Calculated properties

| Compound | Symmetry | System | Functional | Remark | Result | measured |
|---|---|---|---|---|---|---|
| WMoS4 | - | sheet | hybrid DFT (HSE06) | - | calculated VBM–CBM gap 2.26 eV | - |
| InGaAl₂N₄ | P4̄2m | (100) in-plane biaxial strain of +3% | DFT-LDA | - | effective mass of electrons 0.21 m_0 | - |
| GaAlP2 | Cm | - | PET-MAD-S 1.6 (machine-learned potential) | - | volume per atom 20.4 Å^3/atom | - |
| HgZn$_{2}$Sn | F$\bar{4}$3m | at 4 GPa | DFT (PBEsol) | - | volume per atom 19.2 Å^3/atom | - |
| Al$_{4}$P$_{3}$As | Amm2 | - | DFT (PBE) | without LO-TO splitting | top zone-centre optical mode 418 cm-1 | - |
| ScInN$_{2}$ | P$\bar{3}$m1 | - | hybrid DFT (HSE06) | - | calculated VBM–CBM gap 1.78 eV | - |
| Ge | P4$_{3}$2$_{1}$2 | - | GFN1-xTB (tight binding) | - | volume per atom 22.4 Å^3/atom | volume = 20.45 Å³/atom (diffraction) |
| Cu3TaSe2S2 | Cmm2 | -1% biaxial strain in the (001) plane | DFT (PBE) | - | strain energy E$_{s}$ 1.444 meV per atom; mean in-plane stress (negative in compression) -0.982 GPa | - |
| Mg$_{2}$Cu$_{5}$ | I4/mmm | - | r2SCAN+D4 | doubtful: it includes the strain energy of another functional's geometry | E$_{f}$ 0.01 eV atom⁻¹ | - |
| Li$_{2}$SbPO$_{6}$ | R$\bar{3}$ | - | vdW-DF-C09 | - | E$_{f}$ -1.87 eV atom⁻¹ | - |
| YFe$_{3}$ | R$\bar{3}$m | ε$_{biax}$ = -0.8% in the (0001) plane | DFT (PBE) | - | volume per atom 15.0 Å^3/atom | - |
| NbOCl$_{3}$ | P4$_{2}$/mnm | - | DFT-LDA | - | effective mass of electrons 0.98 m_0 | - |
| FeCd$_{13}$ | C2/m | +3% uniaxial deformation along [010] | DFT (PBEsol) | - | longest Cd bond length in the first coordination shell 3.618 Å; average strain perpendicular to the loading direction -1.121 % | - |
| PdNi$_{3}$Si$_{4}$ | Pm | - | DFT (PBE) | - | volume per atom 13.0 Å^3/atom | - |
| PdNiSn$_{2}$ | Pmn2$_{1}$ | - | SCAN | doubtful: it includes the strain energy of another functional's geometry | E$_{f}$ -0.33 eV atom⁻¹ | - |
| RuO$_{2}$ | P4$_{2}$/mnm | ε$_{biax}$ = +1% in the (001) plane | PET-OMAD-S (machine-learned potential) | - | strain energy E$_{s}$ 2.507 meV per atom; mean in-plane stress (negative in compression) 3.875 GPa | - |
| In$_{2}$AlN$_{3}$ | I$\bar{4}$m2 | in the Ga$_{2}$AlN$_{3}$ lattice | DFT (PBE) | - | VRH shear modulus G 36.33 GPa; Young's modulus E in the Hill approximation 105.1 GPa; elastic modulus C$_{11}$ 425.2 GPa; elastic modulus C$_{12}$ 243.9 GPa; elastic modulus C$_{13}$ 316.1 GPa | - |
| Cd$_{2}$MgMoO$_{6}$ | I4/m | - | DFT (PBE) | - | calculated E$_{g}$ (direct) 1.833 eV | - |
| spinel ZnIn2O4 | Fd-3m | - | DFT (PBE) | doubtful | bulk elastic modulus 135 GPa | - |
| Al$_{2}$SeS | - | freestanding sheet | DFT (PBEsol) | - | lattice constant a 3.630 Å; average nearest-neighbour interatomic distance 2.382 Å; height difference Δz between the highest and lowest atoms 4.844 Å; d$_{min}$(S–first shell) 2.339 Å; longest S bond length in the first coordination shell 2.339 Å | - |
| Fe2CoNi | Pmmm | - | LAK | - | net spin moment 2.00 μ_B/atom | - |
| Sc$_{2}$AlGa$_{2}$N$_{5}$ | R3m | - | DFT (r2SCAN) | - | theoretical density 5.415 g/cc; average nearest-neighbour interatomic distance 2.134 Å; lattice constant a 3.063 Å; c lattice constant 36.94 Å; average nearest-neighbor distance at the 6-coordinate Al site 2.098 Å | - |
| SrPbTi$_{2}$O$_{6}$ | P4/mmm | at 12 GPa | DFT (PBE) | - | volume per atom 11.6 Å^3/atom | - |
| CoSb2 | Pnnm | +1% uniaxial strain along [010] | DFT (PBEsol) | - | lattice constant a 5.532 Å; lattice parameter b 6.392 Å; c lattice constant 3.343 Å; theoretical density 8.498 g/cc; average nearest-neighbour interatomic distance 2.526 Å; d$_{min}$(Co–first shell) 2.526 Å | unstrained CoSb2 (arsenopyrite, P21/c): density = 8.37 g/cm³ (298 K) |
| Pt$_{2}$Al$_{3}$ | P$\bar{3}$m1 | - | AM05 | - | volume per atom 15.8 Å^3/atom | - |
| In5GaP6 | P3m1 | - | PET-OMat-S+D3(BJ) (machine-learned potential) | - | E$_{f}$ -0.21 eV atom⁻¹ | - |
| Ge2STe | Cm | -1.2% uniaxial strain along [100] | rev-vdW-DF2 | doubtful | hole conductivity effective mass (directional harmonic mean) 0.208 m_0 | - |
| wurtzite CdSe | P63mc | - | PBE+D3(BJ) | - | volume per atom 28.6 Å^3/atom | volume = 28.05 Å³/atom (diffraction) |
| SnGe2Sb2Te6 | R3m | - | MACE-MPA-0 (machine-learned potential) | doubtful: it includes the strain energy of another functional's geometry | E$_{f}$ -0.14 eV atom⁻¹ | - |
| BiAs | P6$_{3}$/mmc | - | revPBE | doubtful | electronic density of states near the Fermi level (within about 0.2 eV) 0.310 states/eV per atom | - |
| In2GaP2As | P3m1 | - | DFT (PBEsol) | - | lattice constant a 4.092 Å; c lattice constant 20.26 Å; theoretical density 4.930 g/cc; average nearest-neighbour interatomic distance 2.482 Å | - |
| AuCl | P63mc | - | PBE+D3 | doubtful: so small a gap may close between the k-points | calculated VBM–CBM gap 0.10 eV | - |